First-principles data

Compound & Symmetry & System & Functional & Remark & Result & experiment \\
\hline
AsGa$_4$Sb$_3$ & No. 25 & - & PET-OMat-S (machine-learned potential) & - & cell volume per atom 28.4 A^3/atom & - \\
Mg$_3$O$_4$Zn & No. 156 & +1% uniaxial strain parallel to [0001] & r2SCAN & - & energy relative to the unstrained structure 0.593 meV per atom; longitudinal stress in uniaxial tension (+) or compression (−) 1.750 GPa & - \\
LuHBr2 & P63/mmc & - & vdW-DF-C09 & - & B$_0$ 35 GPa & - \\
Co$_2$GaSc$_3$ & No. 123 & -1.2% uniaxial strain parallel to [001] & PET-OMat-S (machine-learned potential) & without LO-TO splitting & highest phonon wavenumber at q = 0 (without LO–TO splitting) 292 cm^-1 & - \\
HfS$_6$Ti$_2$ & No. 162 & - & HSE06+D3(BJ) & without LO-TO splitting & highest phonon wavenumber at q = 0 (without LO–TO splitting) 386 cm^-1 & - \\
N$_4$O$_2$TiZr$_3$ & No. 8 & - & HSE06 & - & highest Γ-point phonon frequency of the simulation cell 712.2 cm^-1 & - \\
O$_3$PtSr & No. 63 & - & evGW@r2SCAN & - & calculated minimum direct band gap 3.344 eV & - \\
AgAu$_3$Ti$_2$ & No. 99 & - & PBEsol+SOC & - & electronic density of states near the Fermi level (within about 0.2 eV) 0.619 states/eV per atom; largest atomic spin magnetic moment 0.295 Bohr magnetons; largest orbital moment magnitude on any atom 0.042 Bohr magnetons & - \\
LuNiSiN & P4/nmm & - & PBEsol & - & formation energy from the elements -1.17 eV atom⁻¹ & - \\
Cd3S2Se & Cmc21 & - & PBEsol+D3(BJ) & doubtful: it includes the strain energy of another functional's geometry & formation energy from the elements -0.58 eV atom⁻¹ & - \\
PtRhVW & No. 47 & - & r2SCAN & - & lowest optical phonon frequency at Γ (imaginary shown as negative) 107.8 cm^-1 & - \\
I$_2$Se$_2$Zr & No. 12 & - & GW (G₀W₀@r2SCAN) & - & calculated minimum direct band gap 2.341 eV & - \\
Li$_2$YZr & No. 225 & - & HISS & - & lowest optical phonon frequency at Γ (imaginary shown as negative) 158.5 cm^-1 & - \\
C$_2$FeMnY$_4$Zn$_2$ & No. 139 & - & PET-OMat-S (machine-learned potential) & - & Debye temperature from elastic constants 399.3 K & - \\
As$_2$LaNi$_2$ & No. 69 & - & r2SCAN+rVV10 & - & cell volume per atom 17.0 A^3/atom & - \\
CGaZr$_2$ & No. 160 & - & r2SCAN+SOC & - & electronic density of states near the Fermi level (within about 0.2 eV) 0.306 states/eV per atom; average Fermi velocity 5.383 10⁵ m/s & - \\
Ga$_3$InPSb$_3$ & No. 156 & - & PET-OMAD-S (machine-learned potential) & - & cell volume per atom 27.7 A^3/atom & - \\
AlBCr$_2$ & No. 194 & +1.6% uniaxial strain parallel to [11-20] & LDA & - & cell volume per atom 10.9 A^3/atom & - \\
Sn2Si3Ge5 & R3m & - & LDA & - & formation energy from the elements 0.08 eV atom⁻¹ & - \\
O$_2$Te & No. 5 & under 3 GPa & PBEsol & without LO-TO splitting & highest phonon wavenumber at q = 0 (without LO–TO splitting) 706 cm^-1 & O2Te (alpha-O2Te tetragonal, P41212) at ambient pressure: highest zone-centre phonon 784 cm⁻¹ (single crystal, polarized Raman) \\
La2Ni3Ge & P-6m2 & - & r2SCAN & - & phonon contribution to the basal-plane electrical resistivity at 300 K 31.70 μΩ-cm; c-axis electron-phonon resistivity at 300 K 75.82 μΩ-cm; EPC constant λ 0.280; electron mean free path at 300 K 5.767 nm & - \\
Au$_3$S$_4$TiTl & No. 215 & - & evGW@r2SCAN & - & calculated band gap 1.67 eV & - \\
AuCo$_4$Ni & No. 123 & - & PBEsol & - & B$_0$ 216 GPa & - \\
Hf2ZrVZn2Ga2 & C222 & - & PBEsol & - & electronic density of states near the Fermi level (within about 0.4 eV) 0.687 states/eV per atom; isotropic shear modulus μ (Hill approximation) 58.68 GPa; Young's modulus (Voigt–Reuss–Hill average) 152.6 GPa; highest Γ-point phonon frequency of the simulation cell 243.3 cm^-1; mixing enthalpy with respect to I-4m2 HfZrZnGa and I-4m2 HfVZnGa 25.64 meV per atom; VRH Poisson's ratio 0.300 & - \\
IrMoTaV & No. 216 & - & PBEsol & - & B$_0$ 271 GPa & - \\
NbO$_7$Sc$_2$Ti & No. 8 & - & vdW-DF-cx & - & electronic density of states near the Fermi level (within about 0.4 eV) 0.350 states/eV per atom & - \\
CGe$_3$Si$_2$Sn$_2$ & No. 38 & -4.5% strain along [001], no Poisson relaxation & PBEsol & - & energy relative to the unstrained structure 15.09 meV per atom; longitudinal stress in uniaxial tension (+) or compression (−) -5.171 GPa & - \\
AlAu$_2$Zn & No. 123 & - & MACE-MPA-0 (machine-learned potential) & - & lowest optical phonon frequency at Γ (imaginary shown as negative) 18.29 cm^-1 & - \\
TiMoS3Se & Cm & on the lattice of TiZrS3Se & optB88-vdW & - & electronic density of states near the Fermi level (within about 0.2 eV) 0.545 states/eV per atom; electron spin polarization in an energy window around E$_F$ 46.63 %; largest atomic spin magnetic moment 1.405 Bohr magnetons & - \\
BaK$_4$Se$_2$SnTe$_2$ & No. 6 & - & PBEsol & - & reciprocal of the direction-averaged inverse hole effective mass 1.251 m₀; isotropic shear modulus μ (Hill approximation) 4.75 GPa; Young's modulus (Voigt–Reuss–Hill average) 12.40 GPa; VRH Poisson's ratio 0.304; longitudinal acoustic velocity (polycrystalline average) 2.308 km/s & - \\
Ge$_3$Sn$_2$ & No. 44 & - & SevenNet-l3i5 (machine-learned potential) & - & B$_0$ 54 GPa & - \\
AlSb & F-43m & -1.5% biaxial strain in the (110) plane & PBEsol & - & energy relative to the unstrained structure 4.573 meV per atom; ⟨σ$_∥$⟩ (tension positive) -1.647 GPa & - \\